Crystal	Symmetry	System	Method	Result	experimental value
Na₂Mn₂Ga₂O₇	P-3m1, trigonal	-	PBE+U	formation energy per atom -1.70 eV atom⁻¹	-
Li₂CdGeS₄	Pmn2₁, orthorhombic	-	DFT (r2SCAN)	mass density 3.191 g/cc; average nearest-neighbor distance ⟨dNN⟩ 2.303 Å; cell parameter a 7.772 Å; lattice parameter b 6.845 Å; c-axis lattice parameter 6.401 Å; average distance from the Li site to its 4 nearest neighbors 2.422 Å	a = 7.737, b = 6.85, c = 6.369 Å (single crystal, 295 K, single-crystal X-ray diffraction, on the paper's own axes)
Ga₂NAs	R3m, rhombohedral	-	DFT (LDA)	volume per atom 16.4 A^3/atom	-
CaBiI	Fmmm, orthorhombic	at 2 GPa	DFT (PBE)	computed energy gap 0.00 eV	-
WAlN₂	P3m1, trigonal	(0001) biaxial strain, ε = +1.2%	DFT (r2SCAN)	volume per atom 11.3 A^3/atom	-
KSnP	P6₃mc, hexagonal	-	HSE06@PBE	computed energy gap 1.39 eV	-
Al3PAs2	I-4m2	-	WC	orientationally averaged effective hole mass (harmonic average) 0.261 mₑ	-
Zn5Se2Te3	I-4m2	-	hybrid DFT (HSE06)	computed min. direct gap 1.855 eV	-